DFT-PBEsol predicts that Pd2Si [Fm-3m] (+0.5% biaxial strain in the (001) plane) (remark: without LO-TO splitting) has a highest optical phonon frequency at Γ of 329 cm⁻¹.

DFT-PBEsol gives GeSi3 [R3m] (-3% biaxial strain in the (0001) plane) (remark: without LO-TO splitting) a highest optical phonon frequency at Γ of 515 cm⁻¹. Measurements on Si0.75Ge0.25 (diamond-type random alloy, Fd-3m) find a highest zone-centre phonon of 502 cm⁻¹ (film, 300 K, Raman scattering).

SevenNet-l3i5 (machine-learned potential) predicts that Sc2Ga3AlN6 [P2/m] (remark: without LO-TO splitting) has a highest optical phonon frequency at Γ of 695 cm⁻¹.

PET-OMAD-S (machine-learned potential) predicts that GeSi4C5 [P3m1] (remark: without LO-TO splitting) has a highest optical phonon frequency at Γ of 893 cm⁻¹.

MACE-MPA-0 (machine-learned potential) predicts that BiVO4 [Cmmm] (remark: doubtful: it relaxed to a cell whose proportions differ from the given one's by over 8%; without LO-TO splitting) has a highest optical phonon frequency at Γ of 534 cm⁻¹. As measured, BiVO4 (monoclinic scheelite (clinobisvanite), C2/c) has a highest zone-centre phonon of 826 cm⁻¹ (powder, Raman spectroscopy).

PET-MAD-S 1.6 (machine-learned potential) gives Pt2Si [I4/mmm] (+0.8% biaxial strain in the (110) plane) (remark: without LO-TO splitting) a highest optical phonon frequency at Γ of 318 cm⁻¹.

DFT-r2SCAN gives hexagonal diamond Si [P63/mmc] (remark: without LO-TO splitting) a highest optical phonon frequency at Γ of 515 cm⁻¹. As measured, it has a highest zone-centre phonon of 516 cm⁻¹ (4-layer polytype, powder, Raman at room temperature).

DFT-PBEsol predicts that cubic KTaO3 (remark: without LO-TO splitting) has a highest optical phonon frequency at Γ of 533 cm⁻¹. When KTaO3 (Pm-3m) is measured, the highest zone-centre phonon is 543 cm⁻¹ (powder, 300 K, infrared reflectivity).